crystal	space group	case	measured	method	remark	highest phonon wavenumber at q = 0 (without LO–TO splitting) [1/cm]
α-SnO	P4/nmm	-1.5% biaxial strain in the (001) plane	-	LDA	without LO-TO splitting	494
L12 LiAl$_3$	-	-0.75% uniaxial strain parallel to [111]	-	CHGNet 0.3.0 (machine-learned potential)	without LO-TO splitting	340
Ti$_2$N$_2$FBr	Pmm2	-	-	LDA	without LO-TO splitting	668
PNbS$_4$	I$\bar{4}$	-	-	GGA-PBEsol	without LO-TO splitting	435
InAlNSb	P3m1	-	-	PET-OMat-S (machine-learned potential)	without LO-TO splitting	642
Pb4S3Se	R-3m	-2.4% uniaxial strain along [0001]	-	PET-MAD-S 1.6 (machine-learned potential)	without LO-TO splitting	236
GeSb$_2$Se$_2$Te$_2$	Pmm2	-	-	PET-OMAD-S (machine-learned potential)	without LO-TO splitting	207
ceria (ceric oxide)	-	under +1.5% shear between [110] and [001]	unstrained CeO2 (fluorite, Fm-3m): highest zone-centre phonon = 465 cm⁻¹	GGA-PBE	without LO-TO splitting	417
AsPS$_3$	C2/m	-	-	PET-OMAD-S+D3(BJ) (machine-learned potential)	without LO-TO splitting	425
CsPbBr$_2$I	P4/mmm	(100) in-plane biaxial strain of +0.8%	-	PBE+D3	without LO-TO splitting	82
Fe$_2$CoAg	Pmmm	-	-	EAM (force field)	without LO-TO splitting	248
Zn$_2$SnGeN$_4$	Pc	-	-	PET-OMat-S+D3(BJ) (machine-learned potential)	without LO-TO splitting	703
NbIrCo2	P4/mmm	-	-	LDA	without LO-TO splitting	245
hexagonal-diamond Ge	P63/mmc	-	highest zone-centre phonon = 299 cm⁻¹ (4-layer polytype, powder, Raman)	PET-OMAD-S (machine-learned potential)	without LO-TO splitting	285
Ga$_2$AlP$_2$Sb	Cm	-	-	PET-MAD-S 1.6 (machine-learned potential)	without LO-TO splitting	420
ScB2N3	P63/mcm	-	-	LDA	without LO-TO splitting	1252
Nb2AsP	Imm2	+1% uniaxial strain along [100]	-	GGA-PBE	without LO-TO splitting	363
hcp copper	-	-	-	GGA-PBEsol	without LO-TO splitting	261
HgMnSi	F$\bar{4}$3m	fixed AuMnSi cell	-	SevenNet-l3i5 (machine-learned potential)	without LO-TO splitting	223
GeSe	-	sheet	-	MACE-MPA-0 (machine-learned potential)	doubtful: it relaxed to a cell whose proportions differ from the given one's by over 8%; without LO-TO splitting	222
In$_3$GaP$_4$	P$\bar{4}$m2	(001) in-plane biaxial strain of +0.8%	-	GGA-PBE	without LO-TO splitting	328
LiRuP	P$\bar{6}$2m	-	-	PET-OMat-S (machine-learned potential)	without LO-TO splitting	496
tetragonal rutile tin(IV) oxide	-	+3.6% equibiaxial strain in (001), other strain components zero	unstrained SnO2 (rutile, P42/mnm): highest zone-centre phonon = 776 cm⁻¹ (B2g Raman)	GGA-PBEsol	without LO-TO splitting	650
Sn$_2$CuO$_3$	Cmm2	-	-	SevenNet-0 (machine-learned potential)	without LO-TO splitting	484